Calculated properties

* C2LiO2 (space group No. 12), under biaxial strain of +1% in the (010) plane: DFT-PBEsol (remark: without LO-TO splitting) top zone-centre optical mode 1825 cm-1
* NbRu3Ti2 (space group No. 123), keeping the ZrTi2Ru3 lattice: DFT-PBEsol (remark: without LO-TO splitting) top zone-centre optical mode 309 cm-1
* InGa3Te3S (space group P3m1), at 1.5 GPa: MACE-MPA-0+D3(BJ) (machine-learned potential) (remark: without LO-TO splitting) top zone-centre optical mode 269 cm-1
* COS (space group No. 160), 3 GPa: rVV10 (remark: without LO-TO splitting) top zone-centre optical mode 1958 cm-1 [measured: COS (R3m): highest zone-centre phonon = 2004 cm⁻¹ (film, 65 K, infrared transmission at normal incidence)]
* CHf3N3Ru (space group No. 221): MACE-MPA-0 (machine-learned potential) (remark: without LO-TO splitting) top zone-centre optical mode 432 cm-1
* AuBa2P2Pd (space group No. 187), 6 GPa: MACE-MPA-0 (machine-learned potential) (remark: without LO-TO splitting) top zone-centre optical mode 269 cm-1
* NiAuAgIn2 (space group P3m1): hybrid DFT (HSE06) (remark: without LO-TO splitting) top zone-centre optical mode 204 cm-1
* Hf2S2SeTe (space group No. 156), keeping the Ti2S2SeTe lattice: r2SCAN+rVV10 (remark: without LO-TO splitting) top zone-centre optical mode 351 cm-1
* CaCu4P2 (space group No. 166), keeping the CaCu4As2 lattice: DFT-PBEsol (remark: without LO-TO splitting) top zone-centre optical mode 288 cm-1
* epsilon-OTi, under biaxial strain of -0.8% in the (10-10) plane: hybrid DFT (HSE06) (remark: without LO-TO splitting) top zone-centre optical mode 612 cm-1
* GaGeKS3Se (space group No. 1): SevenNet-l3i5 (machine-learned potential) (remark: without LO-TO splitting) top zone-centre optical mode 357 cm-1
* CuInZn (space group No. 216), keeping the PtZnIn lattice: hybrid DFT (HSE06) (remark: without LO-TO splitting) top zone-centre optical mode 149 cm-1
* Cs2H6Sn (space group No. 164): DFT (r2SCAN) (remark: without LO-TO splitting) top zone-centre optical mode 1577 cm-1
* CaCuF6 (space group R-3), -0.8% biaxial strain in the (0001) plane: SevenNet-l3i5 (machine-learned potential) (remark: without LO-TO splitting) top zone-centre optical mode 482 cm-1
* GePdZr (space group No. 186): PET-MAD-S 1.6 (machine-learned potential) (remark: without LO-TO splitting) top zone-centre optical mode 234 cm-1
* F2FeO2Sr2 (space group No. 139), -3.6% uniaxial deformation along [110], cell otherwise fixed: hybrid DFT (HSE06) (remark: without LO-TO splitting) top zone-centre optical mode 557 cm-1
* Cu2Ga3Sc (space group No. 191): PET-OMat-S (machine-learned potential) (remark: without LO-TO splitting) top zone-centre optical mode 289 cm-1
* GeLa2Ni2Si (space group No. 187): PET-OMat-S (machine-learned potential) (remark: without LO-TO splitting) top zone-centre optical mode 294 cm-1
* Sn2GeSi (space group P-4m2): MACE-MPA-0 (machine-learned potential) (remark: without LO-TO splitting) top zone-centre optical mode 295 cm-1
* InSb-IV (space group No. 63), uniaxial strain ∥ [100]: +1.2%: PET-OMat-S (machine-learned potential) (remark: without LO-TO splitting) top zone-centre optical mode 144 cm-1 [measured: unstrained InSb (zincblende, F-43m): highest zone-centre phonon = 179.6 cm⁻¹ (300 K, polarized micro-Raman)]
* Ga2AlAs3 (space group P31m): DFT-PBEsol (remark: without LO-TO splitting) top zone-centre optical mode 353 cm-1
* CoPdB2 (space group Amm2): MACE-MPA-0 (machine-learned potential) (remark: without LO-TO splitting) top zone-centre optical mode 651 cm-1
* GeLa2Ni3 (space group No. 187), under biaxial strain of +1% in the (0001) plane, other dimensions fixed: DFT-PBEsol (remark: without LO-TO splitting) top zone-centre optical mode 236 cm-1
* NSi2Y4 (space group No. 139): PET-OMAD-S (machine-learned potential) (remark: without LO-TO splitting) top zone-centre optical mode 501 cm-1
* Ca2HfS4 (space group No. 139): optPBE-vdW (remark: without LO-TO splitting) top zone-centre optical mode 396 cm-1
* ZnGePAs (space group R3m), at 1 GPa: DFT (r2SCAN) (remark: without LO-TO splitting) top zone-centre optical mode 385 cm-1
* Ba2CuO3 (space group No. 71), uniaxial strain ∥ [001]: -1%: PET-MAD-S 1.6 (machine-learned potential) (remark: without LO-TO splitting) top zone-centre optical mode 475 cm-1
* Al2GaN3 (space group No. 44), 12 GPa: DFT (r2SCAN) (remark: without LO-TO splitting) top zone-centre optical mode 790 cm-1
* Ge4Ni2Pt (space group No. 166): DFT-PBEsol (remark: without LO-TO splitting) top zone-centre optical mode 260 cm-1
* Cs2Ge2O3 (space group No. 166): DFT (r2SCAN) (remark: without LO-TO splitting) top zone-centre optical mode 642 cm-1
* Rh2O3(II)-type Ga2O3, uniaxial strain ∥ [001]: +1%: MACE-MPA-0 (machine-learned potential) (remark: without LO-TO splitting) top zone-centre optical mode 670 cm-1 [measured: unstrained Ga2O3 (monoclinic beta, C2/m): highest zone-centre phonon = 766.7 cm⁻¹ (single crystal, 300 K, Raman scattering)]
* NaBiHf2O6 (space group R3), +2% uniaxial strain along [11-20]: DFT (r2SCAN) (remark: without LO-TO splitting) top zone-centre optical mode 793 cm-1